crystal & symmetry & functional & remark & result & experiment \\
\hline
HfTi$_{5}$Al$_{3}$ intermetallic & #187 & r2SCAN meta-GGA & - & volume per atom 17.0 Å³ per atom & - \\
Br4 I2 Pd1 Rb2 & I4/mmm, #139 & r2SCAN+rVV10 & - & computed band gap 0.49 eV & - \\
MnFe$_{2}$As (manganese iron arsenide) & #63 & r2SCAN meta-GGA & - & volume per atom 14.1 Å³ per atom & - \\
Bi$_{2}$CuO$_{2}$Br$_{3}$ & #111 & vdW-DF3-opt2 & - & net magnetization 0.00 Bohr magnetons per atom & - \\
Bi$_{3}$IrS$_{3}$ (bismuth iridium sulfide) & #146 & HSE06 hybrid DFT & - & computed band gap 0.26 eV & - \\
Rb$_{2}$AgIrBr$_{6}$ (rubidium silver iridium bromide) & #225 & HSEsol & - & volume per atom 29.0 Å³ per atom & - \\
BaMg$_{2}$Bi$_{2}$ intermetallic & #164 & the RPA on the volume (on PBEsol's orbitals) & - & RPA atomic volume 33.29 Å³ per atom & volume = 33.63 Å³/atom (diffraction) \\
GdTi$_{2}$B$_{6}$ (gadolinium titanium boride) & #51 & GGA-PBE & - & net magnetization 0.00 Bohr magnetons per atom & - \\
YScAs (yttrium scandium arsenide) & #129 & GGA-PBE & - & volume per atom 22.4 Å³ per atom & - \\
MgWRh6 & Fm-3m & r2SCAN meta-GGA & - & modulus of rigidity (G) 136 GPa; Young modulus 347 GPa & - \\
PbBiF$_{6}$ (lead bismuth fluoride) & #225 & r2SCAN meta-GGA & - & heat of formation -2.33 eV/atom & - \\
CsNa$_{2}$MnS$_{4}$ (cesium sodium manganese sulfide) & #121 & GGA-PBE & - & D$_{calc}$ 2.64 g/cm³; E$_{compound}$ − E$_{competing}$ phases 40 meV atom⁻¹; cohesive energy per atom 3.24 eV/atom & - \\
SrMgZnP$_{2}$ (strontium magnesium zinc phosphide) & #156 & LAK & - & heat of formation -0.99 eV/atom & - \\
CsBaF3 & R3c & HSE06 hybrid DFT & - & computed band gap 7.64 eV & - \\
Mg5Ni2Mn5O7 & P4/mmm & r2SCAN meta-GGA & the magnetic order is undecided & largest site-resolved magnetic moment 3.98 μB; saturation magnetic polarisation J$_{s}$ 0.27 T; absolute spin polarisation at the Fermi level 35 %; min(E$_{non}$-FM) − E$_{FM}$ -94 meV per magnetic atom & - \\
Ba$_{2}$CrOsO$_{6}$ (barium chromium osmium oxide) & #186 & PBE+U & - & volume per atom 13.8 Å³ per atom & - \\